DFT results

| formula | symmetry | case | method | remark | result | measured |
|---|---|---|---|---|---|---|
| SnPb2Si3Ge6 | P31m | - | MACE-MPA-0+D3(BJ) (machine-learned potential) | - | cell volume per atom 25.3 Å3/atom | - |
| ordered Hg₀.₂₅Mg₀.₆₂₅Zn₀.₁₂₅S₀.₅Te₀.₅ | P1 | - | TPSS | doubtful: it includes the strain energy of another functional's geometry | enthalpy of mixing ΔH_mix from the Cm end members HgZn₃S₂Te₂ and HgMg₃S₂Te₂ 15.13 meV atom⁻¹ | - |
| WGe₂ | I4/mmm | Bi-for-Ge substitution, 1 in every 18 substituted | MACE-MPA-0 (machine-learned potential) | - | substitution energy E_sub 2.50 eV | - |
| GaAl5N6 | P3m1 | neutral Ga vacancy, 48-atom cell, from the pure elements | MACE-MPA-0 (machine-learned potential) | - | ΔEf 6.27 eV | - |
| corundum-type Cr₂O₃ | - | - | DFT (PBEsol) | - | maximum spin magnetic moment on a single atom 2.130 Bohr magnetons | ordered moment 2.8 μB (for Cr, 4.2 K) |
| ordered AlP₀.₂₅As₀.₇₅ | Pmm2 | - | DFT (PBE) | - | Hill-averaged shear modulus GH 41.63 GPa; isotropic Young's modulus in the Voigt–Reuss–Hill (VRH) scheme 104.5 GPa; ω_max(Γ) of the simulation cell 403.3 cm⁻¹; Poisson's ratio (Hill) 0.255; Vickers hardness (empirical model) 6.286 GPa; polycrystalline longitudinal elastic wave velocity vl 6.186 km/s | - |
| (111)-oriented L12 NiAu₃ surface | - | t_film = 6.8 Å | DFT (PBE) | doubtful | DOS near EF (about ±0.2 eV) 0.722 states/eV per atom | - |
| ordered NaMgSb₀.₅P₀.₅ | Cm | - | AM05 | doubtful: it includes the strain energy of another functional's geometry | enthalpy of formation -0.34 eV atom⁻¹ | - |
| (110)-oriented chalcopyrite CdGeAs₂ surface | - | t_film = 8.4 Å | MS2 | - | electron affinity χ 4.41 eV | - |
| CoNiSi₂ | Pmn2₁ | - | WC | - | enthalpy of formation -0.57 eV atom⁻¹ | - |
| (001)-oriented In₂WO₆ surface | P4₂/mnm | t_film = 9.6 Å | HSE06 hybrid DFT | - | theoretical bandgap energy 2.83 eV | - |
| NiO | R3̄m | Fe-for-Ni substitution, 1 in every 14 substituted | WC | doubtful: the moment doesn't fit the electron count, so bands are partly filled on this k-mesh | theoretical largest spacing between adjacent energy levels near the Fermi level 0.825 eV; theoretical energy separation between the highest filled and lowest empty states 0.000 eV | undoped NiO (R-3m): band gap 4.0 eV (powder, O K-edge x-ray emission and absorption) |
| WSSe | P3̄m1 | Cl-for-S substitution, 1 in every 8 substituted | DFT (PBE) | doubtful | net μ_spin per cell 0.164 Bohr magnetons; maximum spin magnetic moment on a single atom 0.047 Bohr magnetons | - |
| LaCu2InO4 | C2/m | - | DFT-LDA | - | electron band mass 0.49 m_e | - |
| Ti₃MoAl₈ | Imm2 | neutral Al-site vacancy (site 4 of 8), 24-atom cell, μi = μi(pure element) | r2SCAN meta-GGA | doubtful: it includes the strain energy of another functional's geometry | ΔEf 2.27 eV | - |
| BiSbTe₃ | P2/m | sheet, 3 layers thick | DFT-LDA | - | ionization potential 4.80 eV | - |
| (101̄1)-oriented Ag₄Te₃ surface | R3̄m | t_film = 3.6 Å | DFT (PBEsol) | - | γ_surf 0.36 J/m² | - |
| TaSnS₂ | P6₃/mmc | neutral Ta-site vacancy, 32-atom cell, μi = μi(pure element) | r2SCAN meta-GGA | doubtful: it includes the strain energy of another functional's geometry | ΔEf 4.58 eV | - |
| ordered Hf₁.₅Zr₁.₅N₂O₃ | Cm | - | DFT (PBE) | - | theoretical largest spacing between adjacent energy levels near the Fermi level 2.834 eV; theoretical energy separation between the highest filled and lowest empty states 2.834 eV | - |
| Sc₂ZnGeO₆ | R3 | neutral Zn on the Sc site (site 1 of 2), 40 atoms per supercell | DFT (PBE) | - | net μ_spin per cell 1 Bohr magnetons; maximum spin magnetic moment on a single atom 0.117 Bohr magnetons | - |
| Ni3Zn2O8 | P63mc | neutral Zn vacancy (6-fold site), 26-atom cell | r2SCAN meta-GGA | - | average outward movement of the atoms coordinating the defect site 0.068 Å; max. displacement of host atoms 0.079 Å | - |
| B1 NaBr | - | Te-for-Br substitution, 1 in every 16 substituted | MACE-MPA-0 (machine-learned potential) | - | substitution energy E_sub 2.91 eV | - |
| SiGe5N8 | I-4 | - | DFT (PBEsol) | - | theoretical largest spacing between adjacent energy levels near the Fermi level 2.283 eV; theoretical energy separation between the highest filled and lowest empty states 2.283 eV | - |
| SnTe | R3̄m | sheet, layer number N = 1 | rev-vdW-DF2 | - | electron affinity χ 4.13 eV | SnTe (Fm-3m): electron affinity 4.2 eV (8e+20 carriers per cm³, from Al-Al2O3-SnTe junction, tunnelling) |